Computed values

In2O3 (C2/c), (0 0 1) facet, 10.6 Å film / r2SCAN / E_vac − E_VBM 6.54 eV; vs measured: In2O3 (Ia-3): ionisation energy 8.15 eV
SeTe4Zn5 (R3m), (11-20) facet, 6.4 Å film / PBE / E_vac − E_VBM 5.33 eV
orthorhombic GeS (Pnma), atomically thin sheet, 4 layers / rev-vdW-DF2 / E_vac − E_VBM 5.10 eV; vs measured: GeS (orthorhombic (GeS-type, Pnma)): ionisation energy 5.7 eV (photoemission)
GdKO2 (R-3m), (11-20) facet, 7.0 Å film / PBEsol / E_vac − E_VBM 3.31 eV